Computed values

NbSeI3 (space group No. 15), Cl at the Se position, 1 in every 8 substituted by r²SCAN+D3(BJ) → a 7.169 Å, b-axis length 13.98 Å, lattice constant c 13.76 Å, doped-site bond distance d_avg, averaged over the 3 nearest neighbours 2.621 Å, relative change in mean atomic volume 0.013 %
NbOBrI2 (space group No. 12), Zr at the Nb position, 1 in every 6 substituted by r²SCAN+rVV10 → a 14.20 Å, b-axis length 3.830 Å, lattice constant c 12.25 Å, doped-site bond distance d_avg, averaged over the 2 nearest neighbours 2.022 Å, relative change in mean atomic volume 1.437 %
In3GaAsSb3 (space group R3m) by DFT (r2SCAN) → a 4.485 Å, lattice constant c 44.00 Å, crystal density 5.553 g/cm^3, mean nearest-neighbour distance 2.701 Å, separation of the closest pair of atoms 2.646 Å
Ti-Ta-Mn compound TiTaMn4 (space group No. 216), Mg at the Mn position, 1 in every 16 substituted by DFT (r2SCAN) (remark: doubtful: the cells may be in different spin or electronic states, so their differences needn't come from the stated change) → a 6.974 Å, doped-site bond distance d_avg, averaged over the 6 nearest neighbours 2.518 Å, relative change in mean atomic volume 6.211 %
calcium ruthenium phosphide CaRu2P2 (space group No. 139) by DFT (r2SCAN) → a 4.046 Å, lattice constant c 9.845 Å [experimental value: a = 4.046, c = 9.771 Å (X-ray diffraction)]
TaVCr4Mo2 (space group P-4m2) by DFT (r2SCAN) → a 4.238 Å, lattice constant c 5.999 Å, crystal density 9.737 g/cm^3, mean nearest-neighbour distance 2.581 Å, mean Cr–neighbor distance (8 nearest neighbors) 2.596 Å
Y-Pd-Ga compound YPd4Ga8 (space group No. 139) by DFT (r2SCAN) → a 8.739 Å, lattice constant c 5.528 Å
D022 TiAl3 (space group I4/mmm), Li substituting for Al (site 1 of 2), 1 in 27 by DFT (r2SCAN) → a 3.835 Å, lattice constant c 8.530 Å, doped-site bond distance d_avg, averaged over the 12 nearest neighbours 2.818 Å, relative change in mean atomic volume 0.220 %